ordered Hg₀.₂₅Mg₀.₇₅Te₀.₅Se₀.₅ in #35 / GGA-PBEsol / hole conductivity effective mass (directional harmonic mean) 0.276 m0 / G_Hill 13.15 GPa / Hill Young's modulus EH 35.65 GPa / largest normal-mode wavenumber at the simulation cell's Brillouin-zone center 284.4 1/cm / mixing energy relative to HgMg₃Se₄ and HgMg₃Te₄ in the P4̄3m structure 13.46 meV atom⁻¹ / Poisson's ratio (Voigt–Reuss–Hill average) 0.355
Pb2Zn2Se3Te in C2 / r²SCAN / lowest zone-center optical phonon frequency (negative if imaginary) 26.91 1/cm / average ε∞ 8.134 / long-wavelength index of refraction (isotropic average) 2.852
CsRbPbBrI₃ in #44 / optB88-vdW / mean atomic volume 51 Å³/atom
ZnPbBiSb in #9 / PET-MAD-S 1.6 (machine-learned potential) / bulk modulus B 40 GPa
KRbRuO₂Cl₄ in #119 / vdW-DF-cx / mean atomic volume 24 Å³/atom
MgLaAu₂Zn₂ in #164 / vdW-DF-C09 / E_f -0.5 eV per atom
ordered ZnGa₀.₅Al₀.₅ in #12 / GGA-PBEsol / mean atomic volume 15 Å³/atom
HfTaN in Pmn21 / GGA-PBEsol (remark: without LO-TO splitting) / highest phonon wavenumber at q = 0 (without LO–TO splitting) 590 1/cm
CdPbF₆ in #148, +3% biaxial strain parallel to (0001), zero out-of-plane strain / OFR2 / energy difference ΔE with respect to the unstrained lattice 1.940 meV atom⁻¹ / average in-plane stress (σxx + σyy)/2 (tensile > 0) 1.031 GPa
MgLaCuP2 in P3m1, -1.6% biaxial strain in the (11-20) plane / HSE / theoretical direct gap Eg,dir 1.836 eV / energy difference ΔE with respect to the unstrained lattice 5.625 meV atom⁻¹ / average in-plane stress (σxx + σyy)/2 (tensile > 0) -2.779 GPa
Mo2CrS2Se4 in P3m1, -3% biaxial strain in the (0001) plane / LDA (VWN) (remark: not the ground state; doubtful: the gap is so narrow that the bands may be crossed or inverted) / theoretical VBM–CBM gap 0.1 eV
Mg2Hg2Se3Te in R3m / r²SCAN / theoretical direct gap Eg,dir 0.389 eV
Mg₃Zn₄S₅Se₂ in #160 / SevenNet-0+D3(BJ) (machine-learned potential) / mean atomic volume 22 Å³/atom
Al₂PAsO₈ in #65, shear strain of +1.2% between the [001] and [100] directions / LDA / energy difference ΔE with respect to the unstrained lattice 0.905 meV atom⁻¹ / τ_shear 2.883 GPa
TiPd5P in P4/mmm / r²SCAN (remark: without LO-TO splitting) / highest phonon wavenumber at q = 0 (without LO–TO splitting) 321 1/cm
ordered Sc₀.₅In₀.₅N in #31 / TPSSh / theoretical VBM–CBM gap 2.1 eV
Zn4TaNbN6 in C2 / r²SCAN / average distance from the Zn site to its 5 nearest neighbors 2.229 Å
TaWMo2P4 in Amm2 / GGA-PBEsol / theoretical VBM–CBM gap 0.0 eV
chalcopyrite CuInTe₂, -1.5% biaxial strain parallel to (110), zero out-of-plane strain / GGA-PBEsol / energy difference ΔE with respect to the unstrained lattice 5.085 meV atom⁻¹ / average in-plane stress (σxx + σyy)/2 (tensile > 0) -1.905 GPa
ordered CaCd₀.₅Zn₀.₅Se₂ in #160 / HSE / electron band mass 0.18 m0
Hf4Pd in I4/mmm / GGA-PBEsol / bulk modulus B 123 GPa
Rb₂AuF₅ in #123, lattice fixed to that of Rb₂CuF₅ / HSE / electronic DOS in a window of about ±0.2 eV centered on the Fermi energy 0.577 states/eV per atom
Ti₄CN₃ in #164 / GGA-PBEsol / room-temperature resistivity 22 μΩ·cm
Mn₃CoNi₂ in #47 / PET-OMat-S (machine-learned potential) (remark: not the ground state) / bulk modulus B 51 GPa
RbBrCl₂ in #194 / rSCAN / mean atomic volume 45 Å³/atom
CoNi₂IrAl₄ in #47 / r²SCAN / room-temperature resistivity 12 μΩ·cm
ordered Mg₀.₂₅Cd₀.₅Hg₀.₂₅S in #121, (001) plane strained biaxially by -1% / r²SCAN / mean atomic volume 25 Å³/atom
Rb₂LaScS₄ in #10 / r²SCAN / ρ_calc 3.621 g/cm3 / mean nearest-neighbour (NN) spacing 2.860 Å / unit cell dimension a 7.092 Å / b lattice parameter 4.091 Å / c-axis lattice parameter 7.987 Å / β (conventional cell) 107.1 degrees
NaTaO₃ in #161 / HSEsol / theoretical VBM–CBM gap 4.3 eV; vs experiment: NaTaO3 (Pnma): optical gap 4.0 eV (at room temperature, from the onset of optical absorption)
L10 NiFe / TPSS / electronic DOS in a window of about ±0.2 eV centered on the Fermi energy 0.602 states/eV per atom / average Fermi velocity 4.755 10⁵ m/s / spin polarization near EF -43.74 % / maximum atom-resolved spin moment 2.636 μ_B; vs experiment: Fe0.5Ni0.5 (alloy, Fm-3m): ordered moment 2.54 μB (single crystal, for Fe, 300 K, disordered, neutron scattering)
WAu₂Ag in #123 / HSE / mean atomic volume 17 Å³/atom
ordered PbSi₀.₅Ge₂.₅ in #8 / r²SCAN / ρ_calc 6.281 g/cm3 / mean nearest-neighbour (NN) spacing 2.513 Å / unit cell dimension a 14.02 Å / b lattice parameter 4.208 Å / c-axis lattice parameter 7.319 Å / β (conventional cell) 99.45 degrees